compound & symmetry & method & result & expt. \\
\hline
BaCaO2 & P4/mmm & rigid-ion Morse (force field) & Hill shear modulus 38.38 GPa; aggregate Young's modulus Y (VRH) 97.63 GPa; energy of mixing ΔE$_{mix}$ (reference states: BaO and CaO, both in space group Fm$\bar{3}$m) 187.1 meV atom⁻¹; Poisson's ratio (Hill) 0.272; longitudinal sound velocity v$_l$ (polycrystalline) 4.963 km/s; v$_t$ (polycrystal) 2.777 km/s & - \\
Co$_2$Fe$_2$Ge & R$\bar{3}$m, No. 166 & MACE-MPA-0 (machine-learned potential) & Hill shear modulus 78.15 GPa; aggregate Young's modulus Y (VRH) 208.2 GPa; second-order elastic constant C$_{11}$ 359.4 GPa; second-order elastic constant C$_{12}$ 159.1 GPa; second-order elastic constant C$_{13}$ 107.8 GPa; second-order elastic constant C$_{33}$ 390.7 GPa & - \\
La$_5$O$_{12}$Pb$_2$ & C2/m, No. 12 & MACE-MPA-0 (machine-learned potential) & Hill shear modulus 39.32 GPa; aggregate Young's modulus Y (VRH) 106.1 GPa; Poisson's ratio (Hill) 0.349; longitudinal sound velocity v$_l$ (polycrystalline) 4.991 km/s; v$_t$ (polycrystal) 2.403 km/s; Debye characteristic temperature from elastic data 314.7 K & - \\
Co$_5$Pd$_2$Pt$_3$ & P4/mmm, No. 123 & EAM (force field) & Hill shear modulus 65.60 GPa; aggregate Young's modulus Y (VRH) 178.5 GPa; second-order elastic constant C$_{11}$ 321.1 GPa; second-order elastic constant C$_{12}$ 140.8 GPa; second-order elastic constant C$_{13}$ 190.0 GPa; second-order elastic constant C$_{33}$ 242.4 GPa & - \\
Ag$_4$Zr & C2/m, No. 12 & EAM (force field) & Hill shear modulus 20.95 GPa; aggregate Young's modulus Y (VRH) 58.54 GPa; Poisson's ratio (Hill) 0.397; longitudinal sound velocity v$_l$ (polycrystalline) 3.596 km/s; v$_t$ (polycrystal) 1.484 km/s; Debye characteristic temperature from elastic data 189.9 K & - \\
Co$_4$Ni$_5$Rh$_2$ & P1, No. 1 & MACE-MPA-0 (machine-learned potential) & Hill shear modulus 106.7 GPa; aggregate Young's modulus Y (VRH) 274.7 GPa; maximum zone-centre vibrational frequency of the computational cell 245.6 cm-1; energy of mixing ΔE$_{mix}$ (reference states: Rh$_6$Ni$_5$ and Co$_6$Ni$_5$, both in space group P$\bar{1}$) 12.78 meV atom⁻¹; Poisson's ratio (Hill) 0.287; longitudinal sound velocity v$_l$ (polycrystalline) 6.142 km/s & - \\
Au$_2$GaLaZn & F222, No. 22 & MACE-MPA-0 (machine-learned potential) & Hill shear modulus 12.96 GPa; aggregate Young's modulus Y (VRH) 36.88 GPa; Poisson's ratio (Hill) 0.423; longitudinal sound velocity v$_l$ (polycrystalline) 3.070 km/s; v$_t$ (polycrystal) 1.120 km/s; Debye characteristic temperature from elastic data 136.2 K & - \\
MnTe & F$\bar{4}$3m, No. 216 & MACE-MPA-0 (machine-learned potential) & Hill shear modulus 11.73 GPa; aggregate Young's modulus Y (VRH) 31.86 GPa; second-order elastic constant C$_{11}$ 47.02 GPa; second-order elastic constant C$_{12}$ 32.64 GPa; second-order elastic constant C$_{44}$ 16.28 GPa; Poisson's ratio (Hill) 0.358 & MnTe (F-43m): Young's modulus = 34 GPa (film, nanoindentation on the), C11 = 50 GPa (film, Brillouin light scattering), C12 = 31 GPa (film, Brillouin light scattering), C44 = 14.7 GPa (film, Brillouin light scattering) \\